HfSSe (P3̄m1), P_S defect, 1 of 8 replaced | r2SCAN+D3(BJ) | a-axis length 3.683 angstrom | cell length c 11.93 angstrom | average distance from the impurity site to the 3 nearest atoms 2.533 angstrom | ΔV_atom/V_atom -1.171 %
L12 Fe₃Pd | PBE | a-axis length 3.728 angstrom [observed: a = 3.818 Å (diffraction)]
Hg2ZnTe3 (Imm2), Bi substituting for Te (next to 2 Hg and 2 Zn), 16.7% Bi | PBE | a-axis length 4.620 angstrom | lattice constant b 13.85 angstrom | cell length c 6.488 angstrom | average distance from the impurity site to the 4 nearest atoms 2.809 angstrom | ΔV_atom/V_atom 1.068 %
ordered Ge₁.₅Si₁.₅N₄ (Cc) | PBE | a-axis length 8.023 angstrom | lattice constant b 14.03 angstrom | cell length c 5.827 angstrom | conventional-cell β 90.59 °
B₂LaRu₃ (P6/mmm), Y_La defect, doped with 25% yttrium | PBE | a-axis length 5.579 angstrom | cell length c 3.027 angstrom | average distance from the impurity site to the 20 nearest atoms 3.168 angstrom | ΔV_atom/V_atom -0.843 %
ordered In₀.₅Al₀.₅P₀.₅As₀.₅ (P3m1) | PBEsol | a-axis length 4.064 angstrom | cell length c 6.726 angstrom
ordered InAs₀.₇₅P₀.₂₅ (P4̄2m), S_As defect (site 1 of 2), biaxial ε∥ = +1.6% on (001), 16.7% S | PBE | a-axis length 6.231 angstrom | cell length c 6.008 angstrom | average distance from the impurity site to the 4 nearest atoms 2.713 angstrom | ΔV_atom/V_atom 0.280 %
CdPbSTe (R3m) | r2SCAN | a-axis length 4.246 angstrom | cell length c 20.90 angstrom | D_calc 7.318 g cm⁻³ | average nearest-neighbor distance ⟨dNN⟩ 2.917 angstrom | shortest interatomic contact 2.783 angstrom
ordered Cd₀.₂₅Zn₀.₇₅O (Pm) | PBEsol | a-axis length 5.370 angstrom | lattice constant b 3.299 angstrom | cell length c 5.803 angstrom | D_calc 6.017 g cm⁻³ | average nearest-neighbor distance ⟨dNN⟩ 1.991 angstrom | average bond length from Cd to its 4 closest atoms 2.171 angstrom
ordered In₀.₅Ga₀.₂₅Al₀.₂₅P (P3m1), Pb_Ga defect, 1 of 4 replaced | PBE | a-axis length 4.092 angstrom | cell length c 13.39 angstrom | average distance from the impurity site to the 4 nearest atoms 2.701 angstrom | ΔV_atom/V_atom 2.695 %
Cd₂Pb₃Se₅ (C2/m) | r2SCAN | a-axis length 13.20 angstrom | lattice constant b 6.065 angstrom | cell length c 9.377 angstrom | D_calc 7.653 g cm⁻³ | average nearest-neighbor distance ⟨dNN⟩ 2.863 angstrom | conventional-cell β 134.1 °
scandium(III) chloride (R3̄), ε_biaxial = +1.5%, strain plane (0001) | PBE+D3(BJ) | a-axis length 6.447 angstrom | cell length c 17.62 angstrom [observed: unstrained ScCl3 (BiI3 type, R-3): a = 6.384, c = 17.78 Å]
LuO₃Y (P3m1) | PBE | a-axis length 3.618 angstrom | cell length c 5.834 angstrom | D_calc 7.833 g cm⁻³ | average nearest-neighbor distance ⟨dNN⟩ 2.246 angstrom | shortest interatomic contact 2.153 angstrom
PdNiSi2 (Pmn21), Co substituting for Pd, 1 in 8 | r2SCAN | a-axis length 3.364 angstrom | lattice constant b 5.354 angstrom | cell length c 5.856 angstrom | average distance from the impurity site to the 10 nearest atoms 2.494 angstrom | ΔV_atom/V_atom -1.728 %
CaIr₃O₈Sr (R3m) | PBEsol | a-axis length 6.300 angstrom | cell length c 15.15 angstrom
InGaAlAs3 (P3m1), Se substituting for As (next to 1 Ga and 3 In), 1 in 12 | PBEsol | a-axis length 4.129 angstrom | cell length c 10.13 angstrom | average distance from the impurity site to the 4 nearest atoms 2.657 angstrom | ΔV_atom/V_atom 1.293 %
CSnTi₂ MAX phase (P6₃/mmc) | PBE | a-axis length 3.175 angstrom | cell length c 13.77 angstrom [observed: a = 3.163, c = 13.675 Å]
BInP₂ (R3m) | LDA | a-axis length 3.605 angstrom | cell length c 18.68 angstrom
TiRuO4 (Cmmm), Ta substituting for Ti, 1 in 4 | PBE | a-axis length 6.598 angstrom | lattice constant b 6.651 angstrom | cell length c 2.996 angstrom | average distance from the impurity site to the 6 nearest atoms 1.999 angstrom | ΔV_atom/V_atom 1.562 %
ordered InP₀.₄As₀.₄Sb₀.₂ (Imm2) | PBE | a-axis length 4.373 angstrom | lattice constant b 21.92 angstrom | cell length c 6.164 angstrom | D_calc 5.103 g cm⁻³ | average nearest-neighbor distance ⟨dNN⟩ 2.638 angstrom | shortest interatomic contact 2.585 angstrom
ordered LiZnP₀.₅As₀.₅ (R3m), +1.2% biaxial epitaxial strain on (0001), i.e. {111} referred to the cubic parent cell | PBE | a-axis length 4.196 angstrom | cell length c 20.20 angstrom
titanium(IV) sulfide (P3̄m1) | PBE+D3(BJ) | a-axis length 3.361 angstrom | cell length c 5.500 angstrom | D_calc 3.457 g cm⁻³ | average nearest-neighbor distance ⟨dNN⟩ 2.410 angstrom | mean interlayer distance 5.500 angstrom [observed: a = 3.407, c = 5.695 Å (CdI2 type, single crystal, X-ray diffraction), density = 3.242 g/cm³ (CdI2 type, single crystal, measured density)]
O₄TiV (I4̄m2) | PBE | a-axis length 3.762 angstrom | cell length c 9.559 angstrom | D_calc 3.996 g cm⁻³ | average nearest-neighbor distance ⟨dNN⟩ 1.925 angstrom | shortest interatomic contact 1.917 angstrom
elemental silicon, Ga_Si defect, 1 of 32 replaced | PBE | a-axis length 5.486 angstrom | ΔV_atom/V_atom 0.590 %